Computed values

Compound & Space group & Case & Method & Average volume per atom [A^3/atom] & expt. \\
\hline
Bi8In3IrTa3AsO28 & P1, triclinic & - & DFT-HSE06 & 13.9 & - \\
YIrSn2 & Cmcm, orthorhombic & - & rev-vdW-DF2 & 21.9 & - \\
tetragonal copper(II) chromite & I4_1/amd, tetragonal & - & r2SCAN+U & 10.2 & volume = 10.13 Å³/atom (295 K, diffraction) \\
ScTi2O5 & Cmcm, orthorhombic & - & DFT-r2SCAN & 12.1 & - \\
Hf3Os2AuIn & Cmmm, orthorhombic & - & revTPSS & 18.2 & - \\
Y17Zr2N21 & P4mm, tetragonal & - & DFT-r2SCAN & 14.7 & - \\
K5Pd7Sc5Te19 & Pm & - & r2SCAN+rVV10 & 28.5 & - \\
Co(SCN)2 (cobalt(II) thiocyanate) & C2/m, monoclinic & - & r2SCAN+rVV10 & 15.0 & volume = 16.55 Å³/atom (2 K, diffraction) \\
RhCdIn & Fddd, orthorhombic & - & DFT-r2SCAN & 19.7 & - \\
rock-salt SnTe & Fm-3m & no spin & r2SCAN+rVV10 & 31.7 & SnTe (Fm-3m): volume = 31.55 Å³/atom (diffraction) \\
Rb2Au & P-3m1 & - & r2SCAN+rVV10 & 55.9 & - \\
HfRhAs & P6_3mc, hexagonal & - & DFT-r2SCAN & 17.9 & - \\
PdS2 (palladium disulfide) & Fd-3m, cubic & - & r2SCAN+rVV10 & 19.9 & PdS2 (Pbca): volume = 18.99 Å³/atom (diffraction) \\
HfTa2C & R-3m & - & DFT-r2SCAN & 15.9 & - \\
Ti5Ta3Al2B8C2 & P6_3/mmc, hexagonal & - & DFT-r2SCAN & 10.8 & - \\
SrBi2O4 & C2/m, monoclinic & - & r2SCAN+U & 20.1 & - \\
Be2ZnP6 & P-1, triclinic & - & DFT-r2SCAN & 17.1 & - \\
Au2Ti7N6 & P-3m1, trigonal & - & DFT-r2SCAN & 11.1 & - \\
In2TeSe2 & R-3m & - & HSE06+D3 & 25.7 & - \\
LaAuSn & F-43m, cubic & - & DFT-r2SCAN & 28.2 & - \\
Zr10Te11 & R3m, rhombohedral & nonmagnetic calculation & DFT-r2SCAN & 25.3 & - \\
MnGeO4 & Cmmm, orthorhombic & - & DFT-r2SCAN & 9.3 & - \\
MnNiAl2 & Fm-3m, cubic & nonmagnetic calculation & DFT-r2SCAN & 11.8 & - \\
Ru4GeSi3 & R3, rhombohedral & - & DFT-r2SCAN & 13.3 & - \\